trigonal selenium in P3121, at 4 GPa; r2SCAN+D3(BJ) (remark: without LO-TO splitting); top optical phonon: 214 cm-1; vs experiment: Se (chain-structured selenium, P3121) at ambient pressure: highest zone-centre phonon 236 cm⁻¹ (powder, Raman spectroscopy)
rhombohedral Sn2Pb3Se2Te3 in R3m; r2SCAN meta-GGA (remark: without LO-TO splitting); top optical phonon: 141 cm-1
hexagonal YZnAs in P-6m2; PET-OMat-S (machine-learned potential) (remark: without LO-TO splitting); top optical phonon: 232 cm-1
LaCuOTe in P4/nmm; r2SCAN meta-GGA (remark: without LO-TO splitting); top optical phonon: 409 cm-1
BaSrIn2 in P4/mmm; DFT (PBEsol) (remark: without LO-TO splitting); top optical phonon: 114 cm-1
monoclinic BaLiBSe3 in C2/m, at 6 GPa; MACE-MPA-0 (machine-learned potential) (remark: without LO-TO splitting); top optical phonon: 715 cm-1
Cd3STe2 in Imm2; BEEF-vdW (remark: without LO-TO splitting); top optical phonon: 240 cm-1
orthorhombic FeNi4 in Immm, +3% biaxial strain parallel to (100); PET-OMat-S (machine-learned potential) (remark: without LO-TO splitting); top optical phonon: 241 cm-1
monoclinic KAgSbCl6 in C2; r2SCAN meta-GGA (remark: without LO-TO splitting); top optical phonon: 267 cm-1
monoclinic mercury(II) cyanamide (HgCN2) in P21/c, uniaxial strain ∥ [001]: -1.2%; r2SCAN+rVV10 (remark: without LO-TO splitting); top optical phonon: 2104 cm-1
tetragonal ordered Mg0.2Zn0.8Te in I-4m2; PET-MAD-S 1.6 (machine-learned potential) (remark: without LO-TO splitting); top optical phonon: 301 cm-1
cubic antiperovskite Li3SH; DFT (PBEsol) (remark: without LO-TO splitting); top optical phonon: 1025 cm-1
tetragonal Ti2TaSi2 in P4/mbm; DFT (PBEsol) (remark: without LO-TO splitting); top optical phonon: 478 cm-1
Hf2Ti2P in P-3m1; HSE06 hybrid DFT (remark: without LO-TO splitting); top optical phonon: 395 cm-1
tetragonal NbAu4 in I4/m; HSE06 hybrid DFT (remark: without LO-TO splitting); top optical phonon: 164 cm-1
rhombohedral CaYIrRh3 in R3m, shear strain of +1.2% between the [0001] and [1-100] directions; CHGNet 0.3.0 (machine-learned potential) (remark: without LO-TO splitting); top optical phonon: 203 cm-1
trigonal Hg2Zn4S3Se3 in P3m1, uniaxial strain ∥ [0001]: -2%; DFT (PBEsol) (remark: without LO-TO splitting); top optical phonon: 334 cm-1
orthorhombic zinc metatitanate (ZnTiO3) in Pnma; r2SCAN meta-GGA (remark: without LO-TO splitting); top optical phonon: 770 cm-1
monoclinic ordered TiS0.5Se0.5Te in Pm; rVV10 (remark: without LO-TO splitting); top optical phonon: 320 cm-1
triclinic KGaGeSeS3 in P1; PET-OMat-S+D3(BJ) (machine-learned potential) (remark: without LO-TO splitting); top optical phonon: 372 cm-1
Sr2BiH2 in I4/mmm, on the lattice of Sr2BiF2; HSE06 hybrid DFT (remark: without LO-TO splitting); top optical phonon: 913 cm-1
orthorhombic CsRb2MgBr5 in Immm, (100)-plane biaxial strain: +1.5%, cell clamped out of plane; DFT (PBEsol) (remark: without LO-TO splitting); top optical phonon: 240 cm-1
monoclinic Ta5Pt in C2/m, +0.75% biaxial strain parallel to (100); SevenNet-0 (machine-learned potential) (remark: without LO-TO splitting); top optical phonon: 132 cm-1
trigonal TiW5Al2C4 in P3m1; DFT (PBEsol) (remark: without LO-TO splitting); top optical phonon: 692 cm-1
trigonal GeGa4STe6 in P-3m1; rVV10 (remark: without LO-TO splitting); top optical phonon: 172 cm-1
orthorhombic HRhS2 in Pmn21, +2% biaxial strain parallel to (010); r2SCAN+D3(BJ) (remark: without LO-TO splitting); top optical phonon: 2611 cm-1
tetragonal Sr2Se3 in I41md; DFT-LDA (remark: without LO-TO splitting); top optical phonon: 210 cm-1
tetragonal Co2HfSi2 in I4/mmm; DFT (PBEsol) (remark: without LO-TO splitting); top optical phonon: 534 cm-1
rutile SnO2 in P42/mnm, +1.5% biaxial strain in the (100) plane, other dimensions held; r2SCAN meta-GGA (remark: without LO-TO splitting); top optical phonon: 728 cm-1; vs experiment: unstrained SnO2 (P42/mnm): highest zone-centre phonon 781 cm⁻¹ (Raman)
TlHCl2 in R-3m; DFT-LDA (remark: without LO-TO splitting); top optical phonon: 969 cm-1
TiMoGeC3 in P3m1; r2SCAN meta-GGA (remark: without LO-TO splitting); top optical phonon: 766 cm-1
TaS2 in R-3m, -2.4% biaxial strain in the (0001) plane, other dimensions held; r2SCAN+D3(BJ) (remark: without LO-TO splitting); top optical phonon: 393 cm-1; vs experiment: unstrained TaS2 (2H, P63/mmc): highest zone-centre phonon 404 cm⁻¹ (single crystal, 300 K, Raman spectroscopy)